[r2SCAN] Cu₁₀ZnNiTe₈ (space group P4̄, No. 81): largest atomic magnetic moment = 0.65 Bohr magnetons, magnetization = 0.00 T, abs(P(EF)) = 0.0 %, lowest energy among non-FM spin configurations, referenced to FM = -21 meV per magnetic atom
[r2SCAN] ThCoSi (space group I4₁md, No. 109): largest atomic magnetic moment = 0.77 Bohr magnetons, magnetization = 0.15 T, abs(P(EF)) = 2 %, lowest energy among non-FM spin configurations, referenced to FM = 10 meV per magnetic atom
[r2SCAN] ThCoH₆ (space group R3̄m, No. 166): largest atomic magnetic moment = 0.70 Bohr magnetons, magnetization = 0.17 T, abs(P(EF)) = 100 %, lowest energy among non-FM spin configurations, referenced to FM = 36 meV per magnetic atom
[r2SCAN] YFeRuB2 (space group Fdd2): largest atomic magnetic moment = 1.72 Bohr magnetons, magnetization = 0.00 T, abs(P(EF)) = 0.0 %, lowest energy among non-FM spin configurations, referenced to FM = -5 meV per magnetic atom
[r2SCAN] ScCrB₄ (space group P6/mmm, No. 191): largest atomic magnetic moment = 1.90 Bohr magnetons, magnetization = 0.00 T, abs(P(EF)) = 0.0 %, lowest energy among non-FM spin configurations, referenced to FM = -73.1 meV per magnetic atom
[r2SCAN+rVV10] CdMnSe₂ (space group P4̄m2, No. 115): largest atomic magnetic moment = 4.24 Bohr magnetons, magnetization = 0.00 T, lowest energy among non-FM spin configurations, referenced to FM = -78 meV per magnetic atom
[r2SCAN] Li₂MgBi (space group F4̄3m, No. 216) (remark: the magnetic order is undecided): largest atomic magnetic moment = 0.19 Bohr magnetons, magnetization = 0.10 T, abs(P(EF)) = 14 %, lowest energy among non-FM spin configurations, referenced to FM = 15 meV per magnetic atom
[r2SCAN] BeCoF₆ (space group R3̄, No. 148): largest atomic magnetic moment = 0.78 Bohr magnetons, magnetization = 0.00 T, lowest energy among non-FM spin configurations, referenced to FM = -2 meV per magnetic atom
[r2SCAN+U] Ni₂UO₆ (space group C2/m, No. 12): largest atomic magnetic moment = 1.00 Bohr magnetons, magnetization = 0.24 T
[r2SCAN] Ti₃Mo₃Sn₂ (space group R32, No. 155): largest atomic magnetic moment = 0.29 Bohr magnetons, magnetization = 0.09 T, abs(P(EF)) = 10 %, lowest energy among non-FM spin configurations, referenced to FM = 8 meV per magnetic atom
[r2SCAN+rVV10] chromium(II) selenide (space group P4/nmm, No. 129): largest atomic magnetic moment = 3.39 Bohr magnetons, magnetization = 0.00 T, lowest energy among non-FM spin configurations, referenced to FM = -111 meV per magnetic atom; vs lab value: CrSe (phase not stated): ordered moment = 2.9 μB (for Cr, in the basal plane, only the component perpendicular to c; non-collinear umbrella structure, total moment is larger, neutron diffraction)
[r2SCAN+U+rVV10] manganese(II) bromide (space group Fd3̄m, No. 227): largest atomic magnetic moment = 4.56 Bohr magnetons, magnetization = 0.00 T, lowest energy among non-FM spin configurations, referenced to FM = -1 meV per magnetic atom; vs lab value: MnBr2 (CdI2 type, P-3m1): ordered moment = 5 μB (for Mn)
[r2SCAN] MnPd2Cu (space group Fm-3m): largest atomic magnetic moment = 4.12 Bohr magnetons, magnetization = 0.96 T, abs(P(EF)) = 10 %, lowest energy among non-FM spin configurations, referenced to FM = 7 meV per magnetic atom
[r2SCAN+rVV10] Eu₂SnF₆ (space group I4/mmm, No. 139) (remark: the magnetic order is undecided): largest atomic magnetic moment = 6.72 Bohr magnetons, magnetization = 1.12 T, abs(P(EF)) = 88 %, lowest energy among non-FM spin configurations, referenced to FM = 1 meV per magnetic atom
[r2SCAN] KFe2AsSe (space group Amm2): largest atomic magnetic moment = 3.04 Bohr magnetons, magnetization = 0.00 T, lowest energy among non-FM spin configurations, referenced to FM = -231 meV per magnetic atom
[r2SCAN] La₃YSb₂ (space group P4̄m2, No. 115) (remark: the magnetic order is undecided): largest atomic magnetic moment = 0.13 Bohr magnetons, magnetization = 0.02 T, abs(P(EF)) = 5 %, lowest energy among non-FM spin configurations, referenced to FM = 0.8 meV per magnetic atom
[r2SCAN] URe2B2C (space group Immm): largest atomic magnetic moment = 1.72 Bohr magnetons, magnetization = 0.00 T, abs(P(EF)) = 0.0 %, lowest energy among non-FM spin configurations, referenced to FM = -35 meV per magnetic atom
[r2SCAN] Co2CrO6 (space group P-31m): largest atomic magnetic moment = 1.78 Bohr magnetons, magnetization = 0.00 T, abs(P(EF)) = 100 %, lowest energy among non-FM spin configurations, referenced to FM = 168.7 meV per magnetic atom
[r2SCAN] Zr3Mo2Al3B (space group Cmcm) (remark: the magnetic order is undecided): largest atomic magnetic moment = 0.43 Bohr magnetons, magnetization = 0.05 T, abs(P(EF)) = 16 %, lowest energy among non-FM spin configurations, referenced to FM = 0.0 meV per magnetic atom
[r2SCAN] ScNb₄GaB₂ (space group I4/mcm, No. 140) (remark: the magnetic order is undecided): largest atomic magnetic moment = 0.22 Bohr magnetons, magnetization = 0.12 T, abs(P(EF)) = 6 %, lowest energy among non-FM spin configurations, referenced to FM = 0.0 meV per magnetic atom
[r2SCAN+rVV10] CdCl2-type nickel iodide (space group R3̄m, No. 166): largest atomic magnetic moment = 1.40 Bohr magnetons, magnetization = 0.00 T, lowest energy among non-FM spin configurations, referenced to FM = -11 meV per magnetic atom; vs lab value: ordered moment = 1.6 μB (for Ni, 4.2 K, neutron diffraction)
[r2SCAN] Ba₃CaPt (space group R3m, No. 160): largest atomic magnetic moment = 0.10 Bohr magnetons, magnetization = 0.02 T, abs(P(EF)) = 17 %, lowest energy among non-FM spin configurations, referenced to FM = 56 meV per magnetic atom
[r2SCAN+U] Cr₂TeO₆ (space group P4₂/mnm, No. 136): largest atomic magnetic moment = 2.40 Bohr magnetons, magnetization = 0.00 T, lowest energy among non-FM spin configurations, referenced to FM = -25 meV per magnetic atom; vs lab value: ordered moment = 2.45 μB (powder, for Cr, 4.2 K, neutron diffraction)
[r2SCAN] Sc₃Se₈ (space group R3̄, No. 148): largest atomic magnetic moment = 0.24 Bohr magnetons, magnetization = 0.00 T, lowest energy among non-FM spin configurations, referenced to FM = -10 meV per magnetic atom
[r2SCAN] VMoH₃ (space group P4/nmm, No. 129): largest atomic magnetic moment = 1.36 Bohr magnetons, magnetization = 0.00 T, abs(P(EF)) = 0.0 %, lowest energy among non-FM spin configurations, referenced to FM = -158.5 meV per magnetic atom
[r2SCAN+rVV10] CoSeBr2 (space group Immm): largest atomic magnetic moment = 0.64 Bohr magnetons, magnetization = 0.00 T, abs(P(EF)) = 0.0 %, lowest energy among non-FM spin configurations, referenced to FM = -4.7 meV per magnetic atom
[r2SCAN] NaAuSb (space group P6₃/mmc, No. 194) (remark: the magnetic order is undecided): largest atomic magnetic moment = 0.16 Bohr magnetons, magnetization = 0.07 T, abs(P(EF)) = 33 %, lowest energy among non-FM spin configurations, referenced to FM = 2 meV per magnetic atom
[r2SCAN+rVV10] chromium(III) selenide (space group P6₃/mcm, No. 193): largest atomic magnetic moment = 2.83 Bohr magnetons, magnetization = 0.00 T, abs(P(EF)) = 0.0 %, lowest energy among non-FM spin configurations, referenced to FM = -35 meV per magnetic atom; vs lab value: Cr2Se3 (R-3): ordered moment = 2.6 μB (for Cr, 6.5 K, quoted from the magnetic structure study of Adachi et al.)
[r2SCAN+U] Na₂MnTeO₆ (space group R3, No. 146) (remark: the magnetic order is undecided): largest atomic magnetic moment = 2.64 Bohr magnetons, magnetization = 0.29 T, lowest energy among non-FM spin configurations, referenced to FM = 0.0 meV per magnetic atom
[r2SCAN] ordered Fe₃Sn₀.₅Ge₀.₅ (space group P4/mmm, No. 123): largest atomic magnetic moment = 2.78 Bohr magnetons, magnetization = 1.75 T, abs(P(EF)) = 0.0 %, lowest energy among non-FM spin configurations, referenced to FM = 75 meV per magnetic atom
[r2SCAN+rVV10] Na₂Ti₂OTe₂ (space group I4/mmm, No. 139): largest atomic magnetic moment = 0.94 Bohr magnetons, magnetization = 0.00 T, abs(P(EF)) = 0.0 %, lowest energy among non-FM spin configurations, referenced to FM = -108 meV per magnetic atom
[r2SCAN+U] ZnCrMoO₄ (space group Imma, No. 74): largest atomic magnetic moment = 2.45 Bohr magnetons, magnetization = 0.00 T, lowest energy among non-FM spin configurations, referenced to FM = -131 meV per magnetic atom